Simulation summary

Q: What does r2SCAN give for TaMo2N3 (P-3m1) (at a pressure of 3 GPa)?
A: The mean atomic volume is 10.3 Å³/atom.

Task: estimate the PBEsol result for PtPdTe4 (C2/m) (under biaxial strain of +1.6% in the (001) plane).
Answer: mean atomic volume 24.4 Å³/atom

Task: estimate the CHGNet 0.3.0 (machine-learned potential) result for ordered Hg0.5Zn0.5S0.5Se0.5 (R3m).
Answer: mean atomic volume 25.3 Å³/atom

Q: What does PET-OMAD-S (machine-learned potential) give for PbHfS3 (Pm-3m)?
A: The mean atomic volume is 23.5 Å³/atom.
When PbHfS3 (Pnma) is measured, the volume is 23.40 Å³/atom (diffraction).

Q: What does CHGNet 0.3.0 (machine-learned potential) give for BaCoSO (Cmcm) (+2.25% uniaxial strain along [010])?
A: The mean atomic volume is 20.3 Å³/atom.

Task: estimate the PET-MAD-S 1.6 (machine-learned potential) result for In2GaN3 (I-4m2).
Answer: mean atomic volume 14.1 Å³/atom

Q: What does PBEsol give for TaOTe (Pmn21) (at a pressure of 7.5 GPa)?
A: The mean atomic volume is 16.7 Å³/atom.

Task: estimate the PBE result for LaCuTi2O6 (P4/mmm).
Answer: mean atomic volume 11.8 Å³/atom

Task: estimate the PET-OMat-S (machine-learned potential) result for HfZrTiN3 (P3m1) (uniaxial strain ∥ [11-20]: +0.8%).
Answer: mean atomic volume 11.2 Å³/atom

Q: What does GFN1-xTB (tight binding) give for WMoSe4 (P-3m1) (+3% biaxial strain in the (0001) plane)?
A: The mean atomic volume is 20.3 Å³/atom.

Q: What does SevenNet-0 (machine-learned potential) give for YNi4Al (P-6m2) (under biaxial strain of -1% in the (10-10) plane)?
A: The mean atomic volume is 14.1 Å³/atom.

Task: estimate the LDA result for Cs2SnCdCl6 (P4/mmm) (at 8 GPa).
Answer: mean atomic volume 25.2 Å³/atom